## MgTaRu₂ in P4/mmm, no. 123
r2SCAN results
cell volume per atom: 15.3 Å3/atom

## HfTaNb in P3m1, no. 156
MACE-MPA-0 (machine-learned potential) results
lowest zone-center optical phonon frequency (negative if imaginary): 89.60 cm⁻¹

## C₃₀H₃₆Br₂N₂O₄ in P-1, no. 2, at p = 0.5 GPa
vdW-DF2 results
electron band mass: 3.75 mₑ

## Ir5CoAl4 in P4/mmm, at 10 GPa
r2SCAN results
magnetic moment per atom: 0.28 μB per atom

## WSSe in P3m1, no. 156
GFN1-xTB (tight binding) results
remark: doubtful: it relaxed to a cell whose proportions differ from the given one's by over 8%
computed band gap Eg: 0.97 eV
observed: WSSe (R3m): optical gap 1.77 eV (film, 1 layer, 295 K, micro-photoluminescence peak)

## Sr2AlTaO6 in P4/mmm, started as P4/mmm (form 2)
HSE06 results
E_f: -3.16 eV per atom

## RbMoBr₆ in R-3m, no. 166
MS0 results
highest spin magnetic moment among all atomic sites: 0.927 μ_B

## FePt6Zn in P4/mmm
SevenNet-l3i5 (machine-learned potential) results
E_f: -0.28 eV per atom

## TiGe₂SiO₈ in Cmmm, no. 65
r2SCAN results
E_f: -2.46 eV per atom

## La₂NiSnO₆ in P4/mmm, no. 123, at p = 3 GPa
LAK results
highest spin magnetic moment among all atomic sites: 1.701 μ_B

## NiSn₂ in Fmmm, no. 69
PBEsol results
E_f: -0.21 eV per atom

## Cu₂HgSnS₂Te₂ in Fmm2, no. 42
SCAN+rVV10 results
computed band gap Eg: 0.00 eV

## Ag₂PF₈ in C2/m, no. 12
rev-vdW-DF2 results
cell volume per atom: 13.8 Å3/atom

## Al₂B₂P₃Sb in P3m1, no. 156
r2SCAN results
mass density: 3.431 g/cm3
average nearest-neighbor distance: 2.159 Å
unit-cell parameter a: 3.273 Å
length of lattice vector c: 15.14 Å
mean bond length between the Sb site and its 4 nearest neighbours: 3.115 Å

## RbYbS₂ in P6₃/mmc, no. 194
HSE06 results
mass density: 5.111 g/cm3
average nearest-neighbor distance: 2.862 Å
unit-cell parameter a: 3.981 Å
length of lattice vector c: 15.28 Å
mean bond length between the Rb site and its 6 nearest neighbours: 3.306 Å

## C4H4I2CdN2 in C2/c
r²SCAN+D3(BJ) results
cell volume per atom: 16.0 Å3/atom

## Co₂Pt₂Cu₃ in C2/m, no. 12
HSE03 results
density of states within about 0.2 eV of the Fermi energy: 0.339 states/eV per atom
spin polarisation in the vicinity of the Fermi level: -29.29 %
highest spin magnetic moment among all atomic sites: 2.319 μ_B

## C4H16Cl6N2Pt in Immm, -0.8% uniaxial strain along [100]
r²SCAN+D3(BJ) results
longest Pt bond length in the first coordination shell: 2.341 Å
mean strain normal to the load axis: 0.231 %

## Al₃B₂As₅ in Imm2, no. 44, at the lattice parameters of Ga₃B₂As₅
r2SCAN results
electron band mass: 0.31 mₑ

## WHfS₄ in P-6m2, no. 187, at the lattice parameters of WMoS₄
rev-vdW-DF2 results
elastic stiffness constant C33: 71.13 GPa
elastic stiffness constant C44: 5.80 GPa
Poisson's ratio (Voigt–Reuss–Hill average): 0.355

## PdAgSn6 in R-3, on the lattice of NiAgSn6
r2SCAN results
average nearest-neighbor distance: 2.661 Å
mean bond length between the Pd site and its 6 nearest neighbours: 2.643 Å

## Fe₄Pt₃Co in C2/m, no. 12
r2SCAN results
computed band gap Eg: 0.00 eV

## Mg2NiAl in P63/mmc, -0.75% uniaxial strain along [1-100]
MS-PBEl results
computed band gap Eg: 0.00 eV

## Rb2SrF2I2 in I4/mmm
DD-r²SCANH results
computed band gap Eg: 6.65 eV

## ZnAu2Ga in P63/mmc, at 7.5 GPa
r2SCAN results
cell volume per atom: 16.5 Å3/atom

## ordered Hg₀.₅Zn₀.₅S₀.₇₅Te₀.₂₅ in R3m, no. 160, -1% isotropic strain within the (11-20) plane
r2SCAN results
unit-cell parameter a: 4.064 Å
length of lattice vector c: 40.70 Å
mass density: 6.399 g/cm3
average nearest-neighbor distance: 2.433 Å
distance from zinc to the closest atom in its first coordination shell: 2.305 Å
longest Zn bond length in the first coordination shell: 2.453 Å

## Au₇Pd₂In₂ in C2/m, no. 12
r2SCAN results
mass density: 14.61 g/cm3
average nearest-neighbor distance: 2.755 Å
unit-cell parameter a: 8.869 Å
b-axis length: 9.834 Å
length of lattice vector c: 5.361 Å
angle β between the conventional lattice vectors a and c: 117.7 deg

## ε-TeI₄, -1.2% isotropic strain within the (001) plane
r²SCAN+D3(BJ) results
remark: doubtful
orientationally averaged effective hole mass (harmonic average): 1.499 mₑ

## 211 MAX phase Ta₂AlC, at p = 5 GPa
PBEsol results
cell volume per atom: 13.8 Å3/atom

## A15 Cr₃Rh, +1% isotropic strain within the (001) plane
PBEsol results
cell volume per atom: 12.1 Å3/atom

## Fe₃Al₂Ga in P-3m1, no. 164
PBEsol results
bulk elastic modulus: 192 GPa

## NaCl-type InP
sX-LDA results
computed band gap Eg: 0.00 eV
observed: InP (phase not stated): band gap 1.35 eV (direct, approximate)